Computed values

compound, space group, system, experiment, functional, remark, result
LiNiH2, P4/mmm, -, -, HSEsol, -, calculated VBM–CBM gap 0.00 eV
Hf2ZrTaN4, I-4m2, -, -, SevenNet-l3i5 (machine-learned potential), -, shear modulus (VRH average) 98.35 GPa; aggregate Young's modulus Y (VRH) 264.1 GPa; second-order elastic constant C11 488.9 GPa; second-order elastic constant C12 176.3 GPa; second-order elastic constant C13 169.9 GPa; second-order elastic constant C33 504.0 GPa
YC6, Pm-3m, -, -, r²SCAN, doubtful, cell volume per atom 9.6 Å³/atom
fcc calcium, -, under 6 GPa, "Ca (fcc, Fm-3m) at ambient pressure: bulk modulus = 18.4 GPa", PET-OMAD-S (machine-learned potential), -, B_0 34 GPa
rock salt lanthanum monoselenide, Fm-3m, -, volume = 27.60 Å³/atom (diffraction), r²SCAN, -, cell volume per atom 28.5 Å³/atom
beta1-trinickel silicide, -, +0.8% strain applied along the [111] axis, -, GFN1-xTB (tight binding), -, cell volume per atom 12.7 Å³/atom
LiGaO2, I41/amd, -, LiGaO2 (Pna21): volume = 10.75 Å³/atom (diffraction), rev-vdW-DF2, -, cell volume per atom 9.0 Å³/atom
Zn3HgS4, P-43m, -, -, GGA-PBEsol, -, cell volume per atom 20.6 Å³/atom